When BeTe (space group F-43m) (-1.5% uniaxial strain along [110]) is calculated with CAM-B3LYP, the volume is 22.2 Å³ per atom.

When Ga₇N₂P₄As (space group R3m) is calculated with DFT (PBEsol), the volume is 17.9 Å³ per atom.

We ran DFT-LDA on SrC₂ (space group P4₂/mnm) and found that its volume is 19.4 Å³ per atom. Measurements on SrC2 (I4/mmm) find a volume of 19.09 Å³/atom (diffraction).

We ran DFT (PBEsol) on IrBaO₂ (space group Cmcm) and found that its volume is 16.8 Å³ per atom.

When CaHOF (space group R3m) is calculated with r2SCAN meta-GGA, the volume is 13.7 Å³ per atom.

When double perovskite ScBa₂SbO₆ (under biaxial strain of +1.5% in the (001) plane) is calculated with PET-OMAD-S (machine-learned potential), the volume is 14.1 Å³ per atom.

When ScRh3 (space group Pm-3m) is calculated with DFT (PBEsol), the volume is 14.6 Å³ per atom. Experimentally, it has a volume of 14.83 Å³/atom (diffraction).

We ran DFT (PBEsol) on TlRb₂NaCl₆ (space group R3̄) and found that its volume is 28.9 Å³ per atom.

We ran DFT (PBEsol) on CaMoSe4 (space group I41/a) and found that its volume is 26.5 Å³ per atom.

When GdOBr (space group P4/nmm) is calculated with SevenNet-0 (machine-learned potential), the volume is 20.8 Å³ per atom.

When SnGeP2 (space group I-42d) is calculated with PET-OMAD-S (machine-learned potential), the volume is 22.0 Å³ per atom.

When Zn₃Hg₂MgSe₆ (space group P3m1) is calculated with r2SCAN meta-GGA, the volume is 25.5 Å³ per atom.

When MgCaBa (space group I4mm) is calculated with HSE06 hybrid DFT, the volume is 43.0 Å³ per atom.

When Ni₂YP₂ (space group P3̄m1) is calculated with PET-OMat-S (machine-learned potential), the volume is 15.8 Å³ per atom.

When MoV₆ (space group R3̄) (under biaxial strain of -3% in the (0001) plane) is calculated with MACE-MPA-0 (machine-learned potential), the volume is 13.4 Å³ per atom.

When AlRuTa (space group P6̄2m) is calculated with MS1, the volume is 15.4 Å³ per atom.

When MoBiAs (space group Cmc21) is calculated with PET-MAD-S 1.6 (machine-learned potential), the volume is 21.0 Å³ per atom.

When GaZn₂Ti₃ (space group P4/mmm) is calculated with HSEsol, the volume is 14.9 Å³ per atom.

When CdGeN₂ (space group I4̄2d) is calculated with r2SCAN meta-GGA, the volume is 13.0 Å³ per atom.

We ran B3LYP+SOC on ordered Mg₂NBr₀.₅I₀.₅ (space group R3̄m) and found that its volume is 16.8 Å³ per atom.

When AlCuCa (space group I4/mmm) is calculated with DFT (PBEsol), the volume is 21.0 Å³ per atom.

When Mo₅Ta₃ (space group Cmmm) is calculated with DFT (PBEsol), the volume is 16.1 Å³ per atom.

When ordered Si₀.₅Ge₀.₂₅Sn₀.₂₅ (space group Fmm2) is calculated with PET-OMat-S (machine-learned potential), the volume is 26.1 Å³ per atom.

When ordered CaS₀.₅Se₀.₅ (space group R3̄m) (under biaxial strain of +0.75% in the (0001) plane) is calculated with rSCAN, the volume is 24.8 Å³ per atom.